Task: estimate the DFT (PBEsol) result for Ti2SiGe in Pmmm (-1.5% biaxial strain in the (001) plane).
Answer: lattice constant a 3.576 Å, cell length b 3.715 Å, lattice parameter c 4.427 Å, volumetric mass density 5.546 g cm⁻³, avg. NN distance rNN 2.578 Å and d_min(Si–first shell) 2.578 Å

Task: estimate the PET-MAD-S 1.6 (machine-learned potential) result for cubic Zr4CN3 in Pm-3m, no. 221 (+2.4% biaxial strain in the (001) plane, other dimensions held).
Answer: energy relative to the unstrained structure 23.11 meV atom⁻¹ and average in-plane normal stress (+ tensile, − compressive) 11.93 GPa

Task: estimate the DFT (PBEsol) result for a sheet of SnSSe (+1% biaxial strain in its plane) (remark: doubtful).
Answer: E_vac − E_VBM 6.41 eV

Q: What does HSE06@PBE give for rhombohedral Li2TaNbO6 in R-3, no. 148 (-1% uniaxial strain along [1-100])?
A: The computed min. direct gap is 4.942 eV.

Task: estimate the DFT (PBEsol) result for monoclinic LiCu3Al4O8 in C2, no. 5 (remark: doubtful).
Answer: direction-averaged hole mass mh (harmonic mean) 6.546 mₑ

Task: estimate the DFT (PBE) result for AlSb in F-43m.
Answer: lattice constant a 6.224 Å, volumetric mass density 4.098 g cm⁻³, avg. NN distance rNN 2.695 Å, d_min(Al–first shell) 2.695 Å and maximum distance from Al to its first-shell neighbors 2.695 Å
As measured, it has a = 6.136 Å (sphalerite, 298 K) and a density of 4.26 g/cm³ (300 K).

Task: estimate the DFT (PBEsol) result for orthorhombic Hf3ZrO8 in Pmm2, no. 25 (+0.75% biaxial strain in the (100) plane).
Answer: computed E_gap 4.36 eV

Q: What does DFT (PBEsol) give for AgO in I41/a?
A: The mean atomic volume is 13.2 A^3/atom.
Measurements on it find a volume of 13.31 Å³/atom (diffraction).

Task: estimate the SevenNet-0 (machine-learned potential) result for orthorhombic YScO3 (yttrium scandate) in Pnma, no. 62.
Answer: mean atomic volume 12.6 A^3/atom

Task: estimate the DFT (PBE) result for monoclinic Ge3Si13 in Pm, no. 6.
Answer: electron effective mass 0.27 mₑ

Task: estimate the r2SCAN+rVV10 result for orthorhombic SrPbNd4O8 in Amm2, no. 38 (+3% biaxial strain in the (010) plane).
Answer: largest atomic spin magnetic moment 2.915 μB

Task: estimate the AM05 result for rhombohedral Co2NiCu in R3m, no. 160 (+2.4% biaxial strain in the (10-10) plane, other dimensions held).
Answer: mean density of states in a window of roughly ±0.2 eV centred on EF 0.929 states/eV per atom, average electron speed at the Fermi level 3.129 10⁵ m/s, spin polarization ratio near the Fermi energy -61.10 % and largest atomic spin magnetic moment 1.610 μB

Task: estimate the DFT (PBEsol) result for tetragonal HfZr3O8 in P-4m2, no. 115 (-1% uniaxial strain along [110]).
Answer: lattice constant a 3.566 Å, lattice parameter c 10.36 Å, volumetric mass density 7.314 g cm⁻³, avg. NN distance rNN 2.068 Å, d_min(O–first shell) 2.064 Å and maximum distance from O to its first-shell neighbors 2.070 Å

Task: estimate the rev-vdW-DF2 result for CaRuN2 in R3m.
Answer: mean density of states in a window of roughly ±0.2 eV centred on EF 0.413 states/eV per atom and average electron speed at the Fermi level 2.941 10⁵ m/s

Q: What does DFT (PBEsol) give for cubic GdMn2 in F-43m, no. 216 (remark: not the ground state)?
A: The volumetric mass density is 9.704 g cm⁻³, the avg. NN distance rNN is 2.666 Å, the lattice constant a is 7.151 Å and the average distance from the Mn site to its 6 nearest neighbors is 2.528 Å.

Task: estimate the DFT (PBEsol) result for rhombohedral InScO3 in R-3, no. 148.
Answer: electron effective mass 0.43 mₑ

Task: estimate the PBE+D3 result for rhombohedral Al2TeSe in R3m, no. 160.
Answer: direction-averaged hole mass mh (harmonic mean) 0.375 mₑ, GH 16.49 GPa, Hill Young's modulus EH 41.36 GPa, c11 80.64 GPa and c12 20.72 GPa

Task: estimate the PET-MAD-S 1.6 (machine-learned potential) result for cubic KLaTiNbO6 in F-43m, no. 216 (+1.6% uniaxial strain along [111], other dimensions held).
Answer: energy relative to the unstrained structure 1.947 meV atom⁻¹ and uniaxial stress (+ tensile, − compressive) 3.308 GPa

Q: What does PET-OMat-S+D3(BJ) (machine-learned potential) give for monoclinic GaAlSb2 in Cm, no. 8 (+3% uniaxial strain along [010])?
A: The energy relative to the unstrained structure is 5.769 meV atom⁻¹ and the uniaxial stress (+ tensile, − compressive) is 2.155 GPa.

Task: estimate the DFT (PBE) result for rock-salt BaSe in Fm-3m.
Answer: mean atomic volume 37.1 A^3/atom
In the lab, BaSe (Fm-3m) shows a volume of 35.94 Å³/atom (diffraction).

Task: estimate the DFT (PBE) result for PbNbO3 in Pm-3m (on the lattice of BaNbO3).
Answer: mean density of states in a window of roughly ±0.2 eV centred on EF 0.418 states/eV per atom

Q: What does revPBE+D3(BJ) give for Si2GeO6 in C2 (+2.25% biaxial strain in the (001) plane)?
A: The electron effective mass is 0.57 mₑ.

Task: estimate the r2SCAN+D3(BJ) result for beta-gallium(III) oxide.
Answer: computed E_gap 2.94 eV
In the lab, it shows a band gap of 4.9 eV (monoclinic).

Q: What does revPBE give for trigonal HfZrN2 in P3m1, no. 156?
A: The computed E_gap is 0.00 eV.